DFT results

[PET-MAD-S 1.6 (machine-learned potential)] ordered Hg0.4Zn0.6S0.8Se0.2 (R3m): elastic constant C44 = 19.90 GPa
[GFN1-xTB (tight binding)] Al5P4As (I-4): elastic constant C44 = 48.39 GPa, Poisson's ratio (Hill average) = 0.277, Vickers hardness (empirical estimate) = 5.507 GPa, longitudinal speed of sound in a polycrystal = 6.765 km/s, transverse speed of sound in a polycrystal = 3.756 km/s, elastic Debye temperature = 448.3 K
[MACE-MPA-0 (machine-learned potential)] Sc2InHf2N5 (R-3m): elastic constant C44 = 22.00 GPa, Poisson's ratio (Hill average) = 0.311
[r2SCAN meta-GGA] rock-salt TiN (Fm-3m): elastic constant C44 = 176.6 GPa, Poisson's ratio (Hill average) = 0.226, longitudinal speed of sound in a polycrystal = 10.21 km/s, transverse speed of sound in a polycrystal = 6.075 km/s, elastic Debye temperature = 944.7 K; vs experiment: C44 = 163 GPa (cubic), Poisson's ratio = 0.19 (polycrystal, 298 K), longitudinal speed of sound = 9.4 km/s (Brillouin scattering), transverse speed of sound = 5.72 km/s (Brillouin scattering), Debye temperature = 636 K (rock-salt (B1))
[PET-OMat-S (machine-learned potential)] Ge3Si5C5Sn3 (R3m): elastic constant C44 = 60.74 GPa, Poisson's ratio (Hill average) = 0.245, Vickers hardness (empirical estimate) = 9.466 GPa, longitudinal speed of sound in a polycrystal = 6.198 km/s, transverse speed of sound in a polycrystal = 3.601 km/s, elastic Debye temperature = 466.1 K
[SevenNet-l3i5 (machine-learned potential)] ordered Hg0.5Zn0.5Se0.5Te0.5 (P3m1): elastic constant C44 = 12.50 GPa, Poisson's ratio (Hill average) = 0.351, longitudinal speed of sound in a polycrystal = 2.912 km/s, transverse speed of sound in a polycrystal = 1.397 km/s, elastic Debye temperature = 150.1 K
[SevenNet-0 (machine-learned potential)] Mg2Zn3O5 (R3m): elastic constant C44 = 35.60 GPa, Poisson's ratio (Hill average) = 0.348, longitudinal speed of sound in a polycrystal = 6.388 km/s, transverse speed of sound in a polycrystal = 3.084 km/s, elastic Debye temperature = 446.3 K
[PET-OMat-S (machine-learned potential)] In5Sb3Bi2 (R3m): elastic constant C44 = 11.28 GPa
[MACE-MPA-0 (machine-learned potential)] NbAu2 (P6/mmm), at 3 GPa: elastic constant C44 = 42.56 GPa, Poisson's ratio (Hill average) = 0.360, longitudinal speed of sound in a polycrystal = 4.448 km/s, transverse speed of sound in a polycrystal = 2.078 km/s, elastic Debye temperature = 269.6 K
[MACE-MPA-0 (machine-learned potential)] LaBi2O4Cl (P4/mmm), on the lattice of YBi2O4Cl: elastic constant C44 = 9.02 GPa, Poisson's ratio (Hill average) = 0.371, longitudinal speed of sound in a polycrystal = 3.924 km/s, transverse speed of sound in a polycrystal = 1.775 km/s, elastic Debye temperature = 230.1 K
[SevenNet-l3i5 (machine-learned potential)] Ti2NbN3 (P-3m1): elastic constant C44 = 141.3 GPa, Poisson's ratio (Hill average) = 0.320, longitudinal speed of sound in a polycrystal = 8.311 km/s, transverse speed of sound in a polycrystal = 4.279 km/s, elastic Debye temperature = 660.6 K
[DFT (PBE)] AuInAl (F-43m): elastic constant C44 = 27.24 GPa, Poisson's ratio (Hill average) = 0.364, longitudinal speed of sound in a polycrystal = 3.536 km/s, transverse speed of sound in a polycrystal = 1.634 km/s, elastic Debye temperature = 197.1 K
[PET-OMat-S (machine-learned potential)] ordered In0.5Ga0.5P (P-4m2), on the lattice of InGaAs2: elastic constant C44 = 39.72 GPa, Poisson's ratio (Hill average) = 0.127, longitudinal speed of sound in a polycrystal = 4.495 km/s, transverse speed of sound in a polycrystal = 2.940 km/s, elastic Debye temperature = 320.9 K
[PET-OMAD-S (machine-learned potential)] CsAu3NI (P3m1): elastic constant C44 = 6.89 GPa
[PET-OMAD-S (machine-learned potential)] ordered CuS0.5Se0.25Te0.25 (R3m): elastic constant C44 = 11.79 GPa
[MACE-MPA-0 (machine-learned potential)] SrMnSi2 (I4/mmm): elastic constant C44 = 32.64 GPa, Poisson's ratio (Hill average) = 0.296, longitudinal speed of sound in a polycrystal = 5.112 km/s, transverse speed of sound in a polycrystal = 2.750 km/s, elastic Debye temperature = 332.6 K
[GFN1-xTB (tight binding)] wurtzite indium arsenide: elastic constant C44 = 11.51 GPa, Poisson's ratio (Hill average) = 0.371, Vickers hardness (empirical estimate) = 2.248 GPa, longitudinal speed of sound in a polycrystal = 3.603 km/s, transverse speed of sound in a polycrystal = 1.630 km/s, elastic Debye temperature = 180.0 K; vs experiment: InAs (F-43m): Poisson's ratio = 0.3, longitudinal speed of sound = 4.28 km/s, transverse speed of sound = 2.35 km/s, Debye temperature = 249 K (bulk value); InAs (sphalerite, F-43m): Vickers hardness = 3.3 GPa
[MACE-MPA-0 (machine-learned potential)] PdNiSi4 (R-3m) (remark: doubtful: it relaxed to a cell whose proportions differ from the given one's by over 8%): elastic constant C44 = 40.18 GPa
[PBE+D4] ordered HgS0.5Se0.5 (P-4m2) (remark: doubtful): elastic constant C44 = 12.82 GPa, Poisson's ratio (Hill average) = 0.410, longitudinal speed of sound in a polycrystal = 2.910 km/s, transverse speed of sound in a polycrystal = 1.136 km/s, elastic Debye temperature = 126.3 K
[DFT (PBEsol)] Pt (platinum): elastic constant C44 = 77.81 GPa, Poisson's ratio (Hill average) = 0.394, longitudinal speed of sound in a polycrystal = 4.189 km/s, transverse speed of sound in a polycrystal = 1.751 km/s, elastic Debye temperature = 239.1 K; vs experiment: C44 = 77 GPa (fcc), Poisson's ratio = 0.39, longitudinal speed of sound = 3.96 km/s (298 K), transverse speed of sound = 1730 m/s, or 1.73 km/s (293 K), Debye temperature = 240 K (low-temperature value)
[SevenNet-0 (machine-learned potential)] ordered Ga0.5Al0.5P (R3m), on the lattice of GaAlAs2: elastic constant C44 = 34.98 GPa, Poisson's ratio (Hill average) = 0.157, longitudinal speed of sound in a polycrystal = 5.690 km/s, transverse speed of sound in a polycrystal = 3.631 km/s, elastic Debye temperature = 414.0 K
[PET-OMat-S (machine-learned potential)] ScTaInC (P-6m2): elastic constant C44 = 61.90 GPa
[GFN1-xTB (tight binding)] ordered GaP0.5As0.5 (P3m1): elastic constant C44 = 28.16 GPa, Poisson's ratio (Hill average) = 0.269, Vickers hardness (empirical estimate) = 5.207 GPa, longitudinal speed of sound in a polycrystal = 4.981 km/s, transverse speed of sound in a polycrystal = 2.801 km/s, elastic Debye temperature = 325.5 K
[MACE-MPA-0 (machine-learned potential)] MoFe3Ge4 (R3): elastic constant C44 = 68.25 GPa
[DFT (PBEsol)] fluorite-type cobalt disilicide (Fm-3m): elastic constant C44 = 93.64 GPa; vs experiment: C44 = 84 GPa (single crystal, 298 K, ultrasonic)
[PET-OMat-S (machine-learned potential)] Co7Fe3 (P3m1): elastic constant C44 = 64.78 GPa
[PET-OMAD-S (machine-learned potential)] ordered CsSn0.5Ge0.5I3 (P4/m): elastic constant C44 = 6.09 GPa, Poisson's ratio (Hill average) = 0.287, longitudinal speed of sound in a polycrystal = 2.518 km/s, transverse speed of sound in a polycrystal = 1.377 km/s, elastic Debye temperature = 131.2 K
[PET-OMat-S (machine-learned potential)] Al2CTe (R3m): elastic constant C44 = 18.95 GPa
[PET-MAD-S 1.6 (machine-learned potential)] HfWCSi (R3m): elastic constant C44 = 85.81 GPa, Poisson's ratio (Hill average) = 0.303, longitudinal speed of sound in a polycrystal = 5.178 km/s, transverse speed of sound in a polycrystal = 2.752 km/s, elastic Debye temperature = 379.6 K
[PET-OMat-S (machine-learned potential)] ordered Sn0.0625Ge0.0625Si0.875 (P-42m): elastic constant C44 = 67.00 GPa
[DFT-LDA] Ba2TiPbO6 (Fm-3m): elastic constant C44 = 89.94 GPa
[MACE-MPA-0 (machine-learned potential)] BaAl2TiO6 (P4/mmm): elastic constant C44 = 64.63 GPa, Poisson's ratio (Hill average) = 0.295, longitudinal speed of sound in a polycrystal = 7.311 km/s, transverse speed of sound in a polycrystal = 3.940 km/s, elastic Debye temperature = 595.1 K